Calculated properties

According to HSE06, tetragonal Zn2HgMgTe4 (I-42m, #121) has a hole effective mass m_h* harmonically averaged over directions of 0.267 m_e, a Hill-averaged shear modulus G_H of 18.38 GPa, a Young's modulus E in the Hill approximation of 48.22 GPa, a C11 of 57.41 GPa, a C12 of 34.40 GPa and a C13 of 35.10 GPa.

At the LDA level, monoclinic SnCd4GeO8 (C2/m, #12) (remark: doubtful: the gap is so narrow that the bands may be crossed or inverted) shows a calculated band gap of 0.12 eV.

According to r2SCAN, TiSnSe4 (P2221) (remark: without LO-TO splitting) has a highest Γ-point phonon frequency of 354 cm-1.

At the SevenNet-0 (machine-learned potential) level, orthorhombic PdK2F3Br (Amm2, #38) (remark: without LO-TO splitting) shows a highest Γ-point phonon frequency of 495 cm-1.

At the PBEsol level, α-boron (-0.75% uniaxial strain parallel to [11-20]) shows a strain energy per atom of 0.596 meV per atom and a uniaxial stress σ (positive in tension) of -3.432 GPa.

At the PBEsol level, tetragonal Ti3BC3 (P4/mmm, #123) (with the lattice vectors of Sc3BC3) shows an electrical resistivity at 300 K of 57.7 micro-ohm cm.

According to rVV10, rhombohedral AlPdO2 (R-3m, #166) has a wavenumber of the lowest-lying optical phonon at the Brillouin zone centre (negative if imaginary) of 166.5 cm-1.

According to PBEsol, orthorhombic Li3Cl2At (Imm2, #44) ((001) biaxial strain, ε = +1.2%) has an average volume per atom of 24.2 A^3/atom.

According to r2SCAN, CaCo2SiPb (I4mm) (remark: without LO-TO splitting) has a highest Γ-point phonon frequency of 412 cm-1.

According to evGW@r2SCAN, rhombohedral gallium(II) sulfide (R-3m, #166) has a calculated minimum direct band gap of 3.291 eV. Experiment gives GaS (3-layer polytype, R-3m) a band gap of 2.55 eV (film, room-temperature photoluminescence).

At the HSE06 level, tetragonal SnAgCu (P4/nmm, #129) shows a N(E) within ~0.2 eV of E_F of 0.335 states/eV per atom.

According to r2SCAN, orthorhombic Cd3PbSe2Te2 (Amm2, #38) has a calculated band gap of 1.23 eV.

At the r2SCAN level, orthorhombic RuLaSr (Cmcm, #63) (remark: without LO-TO splitting) shows a highest Γ-point phonon frequency of 128 cm-1.

According to HSE06, rhombohedral SnPb4S4Se (R-3m, #166) (biaxially strained by +2% in the (0001) plane, cell otherwise fixed) has a calculated band gap of 0.60 eV.

At the rMS-RPBEl level, trigonal Zn7CdS7Se (P3m1, #156) (remark: doubtful: it includes the strain energy of another functional's geometry) shows a formation energy per atom of -0.65 eV/atom.

According to r2SCAN+D3(BJ)-ATM, tetragonal Cu2ScYO2Te2 (P4mm, #99) has an average volume per atom of 17.5 A^3/atom.

According to r2SCAN, Ti2ZrMoC4 (Pmmm) has a formation energy per atom of -0.77 eV/atom.

According to HISS, CoVO3 (Cmcm) (remark: without LO-TO splitting) has a highest Γ-point phonon frequency of 1027 cm-1.

According to LDA, Al3As2Sb (I-4m2) has a hole effective mass m_h* harmonically averaged over directions of 0.200 m_e.

According to HSE06, RbKO2 (C2/c) (+2.25% uniaxial strain along [001]) has a calculated band gap of 3.64 eV.

At the MACE-MPA-0 (machine-learned potential) level, tetragonal InTiZr4 (P4/mmm, #123) shows a C44 of 58.97 GPa, a ν_H of 0.359, a speed of sound (longitudinal, polycrystalline) of 4.622 km s⁻¹, a v_t (polycrystal) of 2.170 km s⁻¹ and a Debye temperature Θ_D from the average sound velocity of 259.6 K.

According to GW (G0W0 from r2SCAN), Ba2BiNbO6 (C2/m) (+0.8% uniaxial strain along [001]) has a calculated band gap of 2.96 eV. When Ba2BiNbO6 (double perovskite, R-3) is measured, the band gap is 2.8 eV (film, 300 K, UV-vis-NIR absorption).

At the WC level, monoclinic Ba4P2ClBr (P2/m, #10) (remark: doubtful) shows a hole effective mass m_h* harmonically averaged over directions of 1.441 m_e.

According to HSE06, tetragonal Zn2Pd2La4BC (I4/mmm, #139) (-2.4% uniaxial strain parallel to [100]) has a N(E) within ~0.2 eV of E_F of 0.468 states/eV per atom, a strain energy per atom of 2.102 meV per atom and a uniaxial stress σ (positive in tension) of -1.238 GPa.